DFT results

compound	symmetry	system	functional	remark	static relative permittivity	observed
CuAu-ordered Ga2PAs	P-4m2	-1% biaxial strain in the (100) plane	PBE	doubtful	14.6	-
ClCu3S3Te	R3m	-	r2SCAN	doubtful	11.4	-
ordered Sc0.25Al0.75N	P-43m	-	PBEsol	-	10.0	Sc0.25Al0.75N (wurtzite, P63mc): static permittivity 12.5 (film, along c, impedance spectroscopy)
fluorite-type SrCl2	Fm-3m	+2% biaxial strain in the (001) plane, other dimensions held	PBEsol	-	8.7	unstrained SrCl2 (Fm-3m): static permittivity 9.2 (at 3.75 MHz)
AlGa5P6	C222	+1.2% (001) biaxial strain	PBEsol	-	12.5	-
H4K2Mg	I4/mmm	+3.6% (001) biaxial strain	AM05	-	9.6	-
FH4P	P6_3mc	-	PBE	-	40.2	-
3C-aluminum nitride	-	+1% (111) biaxial strain	PBE	-	8.8	AlN (F-43m): static permittivity 8.07 (film, from the ellipsometric dielectric function)
sodium indate	R-3m	+2.4% (0001) biaxial strain	PBE	-	12.4	-
ordered Zr0.5Hf0.5O2	I-4m2	constrained to the ZrTiO4 lattice	PBE	-	12.9	Zr0.5Hf0.5O2 (alloy, Pca21): static permittivity 33.66 (at 100 kHz, 12 nm ALD ferroelectric film between TiN electrodes, annealed at 500 °C, from butterfly-shaped voltage sweep, capacitance-voltage)
MgS3Zn2	P3m1	-	PBEsol	-	8.3	-
indium(I) chloride	Cmcm	+2.4% uniaxial deformation along [010]	PBEsol	doubtful	47.3	-
ordered Si2.25Ge0.75N4	P1	-0.5% (100) biaxial strain	r2SCAN	-	8.0	-
ordered W0.5Mo0.5Se2	P-6m2	-	PBE+D3(BJ)	-	14.0	-
ZnWO4	P2/c	-	PBEsol	-	18.4	static permittivity 15 (microwave permittivity)
ordered Ge0.25Si0.75C	P3m1	-	PBEsol	-	10.7	-
ordered Mg0.25Cd0.25Zn0.5S	P3m1	-2% (0001) biaxial strain	PBEsol	-	8.5	-
wurtzite zinc telluride	P6_3mc	under an applied pressure of 6 GPa	PBEsol	-	10.1	ZnTe (zincblende, F-43m) at ambient pressure: static permittivity 10.1 (single crystal)
perovskite cesium calcium fluoride	-	[110], [001] shear strain component = +2.25%	PBEsol	-	9.6	-
ordered Sn0.5Si0.5O2	Cmmm	-0.5% uniaxial deformation along [100]	PBE	-	14.2	-
wurtzite aluminum antimonide	-	-	PBE	doubtful	13.1	AlSb (F-43m): static permittivity 12.04
AlCl6Cs2Na	Fm-3m	-	PBEsol	-	7.3	-
LaRbS2	R-3m	-1.2% (10-10) biaxial strain	r2SCAN	-	11.6	-
K2ClBr	P4/mmm	at 3 GPa	PBE	-	4.6	-
Ag3Br2Cl	P-3m1	-	PBE	doubtful	17.5	-
O2-LiCoO2	P63mc	-1.5% biaxial strain in the (0001) plane	PBEsol	doubtful	15.1	-
ordered Mg0.75Zn0.25O	Pmm2	+0.75% (010) biaxial strain	PBEsol	-	8.5	-
PtSiTi	F-43m	(001) plane strained biaxially by -2.4%, remaining dimensions unchanged	PBE	-	22.3	-
GeSi2N4	R3m	-	PBE	-	13.8	-
α-beryllium oxide	-	-0.8% uniaxial deformation along [0001]	PBEsol	-	7.0	unstrained BeO (P63mc): static permittivity 7.35 (293 K, dielectric measurement at 2 MHz)
MgZnO2	R-3m	-1% uniaxial strain along [0001]	r2SCAN	-	15.3	-
yttrium oxyselenide	P-3m1	constrained to the La2O2Se lattice	PBEsol	-	25.2	-